Computed values

With GGA-PBEsol, we obtain for GaAlSb2 [P3m1] (+2% biaxial strain in the (11-20) plane) a lowest optical phonon frequency at Γ (imaginary shown as negative) of 43.86 1/cm. With PET-OMat-S (machine-learned potential), we obtain for orthorhombic SnGe3Si2N8 [Imm2] (-2% equibiaxial strain in (001)) an E(ε) − E(0) of 9.441 meV/atom and a mean in-plane stress (negative in compression) of -7.638 GPa. As measured, ZrSiO4 (I41/amd) has a volume of 10.88 Å³/atom (diffraction). Calculations on monoclinic zirconium silicate (ZrSiO4) [P2_1] with GGA-PBE yield a volume per atom of 17.6 A^3/atom. With GGA-PBE, we obtain for cubic RbOs2S6 [Fd-3m] a volume per atom of 24.5 A^3/atom. In the lab, NbN (hexagonal) shows a formation enthalpy of -55.9 kcal/mol (298 K). With r²SCAN, we obtain for WC-type niobium nitride a formation energy from the elements of -1.33 eV atom⁻¹. With LDA, we obtain for tetragonal CsKSnCl6 [P4_2/mmc] a CBM effective mass of 0.47 m₀. Calculations on monoclinic Pb4SnS2Te3 [C2/m] (+1% equibiaxial strain in (001)) with LDA yield an E(ε) − E(0) of 2.050 meV/atom and a mean in-plane stress (negative in compression) of 1.081 GPa. Calculations on hexagonal Nb2CrN3 [P-6m2] with PET-OMat-S (machine-learned potential) yield a lowest optical phonon frequency at Γ (imaginary shown as negative) of 75.83 1/cm. Calculations on orthorhombic SnPbZr2O6 [Pmm2] with GGA-PBE yield a formation energy from the elements of -2.52 eV atom⁻¹. With PBE+D3(BJ), we obtain for 1T-platinum diselenide [P-3m1] (+1.5% (0001) biaxial strain, out-of-plane dimension fixed) a density of states N(E) averaged over approximately EF ± 0.2 eV of 0.249 states/eV per atom and an avg. Fermi velocity vF of 4.654 10⁵ m/s. With r²SCAN, we obtain for orthorhombic CoBiO4 [Imma] a largest on-site spin moment of 0.000 μB. With PBE+U, we obtain for orthorhombic GdRuB4 [Pbam] a lattice parameter along the a axis of 5.991 Å, a b of 11.60 Å and a c lattice constant of 3.579 Å. With GGA-PBEsol, we obtain for monoclinic GaVC2 [Cm] (+3% equibiaxial strain in (001)) a maximum first-shell bond length around gallium of 2.105 Å and a strain along the (001) plane normal of -2.845 %. With GGA-PBE, we obtain for Au4GeSiSb4 [Amm2] a density of states N(E) averaged over approximately EF ± 0.2 eV of 0.384 states/eV per atom. With GGA-PBEsol, we obtain for MnRuPt3Ni3 [P4mm] a density of states N(E) averaged over approximately EF ± 0.2 eV of 1.284 states/eV per atom, a DOS spin polarization near EF of -13.96 % and a largest on-site spin moment of 3.508 μB. Calculations on Mg2CdZn5O8 [Cm] with r²SCAN yield a CBM effective mass of 0.24 m₀. With r²SCAN, we obtain for an ultrathin sheet of WSeTe (εxx = +1%, other strain components zero, x ∥ shortest lattice vector) an ionization potential of 5.01 eV. When unstrained Cs2PdF6 (Fm-3m) is measured, the volume is 20.25 Å³/atom (diffraction). With WC, we obtain for Cs2PdF6 [Fm-3m] (-1% uniaxial strain along [111]) a volume per atom of 18.7 A^3/atom. Calculations on W2Nb2Se7Te [Pm] (-1.5% biaxial strain in the (001) plane) with PBE+D3(BJ) yield a density of states N(E) averaged over approximately EF ± 0.4 eV of 0.494 states/eV per atom, an E(ε) − E(0) of 6.220 meV/atom and a mean in-plane stress (negative in compression) of -3.038 GPa. Calculations on monoclinic Cd3SSeTe [Cm] with GGA-PBE yield a volume per atom of 30.5 A^3/atom. With PBE0, we obtain for rhombohedral Ni3SeO6 [R3] a largest on-site spin moment of 1.685 μB. With PBE+D3(BJ), we obtain for rhombohedral Mg2GeHgO4 [R3m] a lattice parameter along the a axis of 3.074 Å, a c lattice constant of 36.58 Å, a density ρ of 6.419 g cm⁻³ and a mean nearest-neighbour (NN) spacing of 2.077 Å. With RPBE, we obtain for rock-salt zirconium nitride (+1.5% equibiaxial strain in (001)) a density of states N(E) averaged over approximately EF ± 0.2 eV of 0.356 states/eV per atom, an avg. Fermi velocity vF of 9.561 10⁵ m/s, an E(ε) − E(0) of 9.256 meV/atom and a mean in-plane stress (negative in compression) of 7.659 GPa. Calculations on orthorhombic ordered Ge0.9Si0.1 [Imm2] with GFN1-xTB (tight binding) yield a shear modulus (VRH average) of 33.75 GPa and a modulus of elasticity (Hill average) of 87.06 GPa.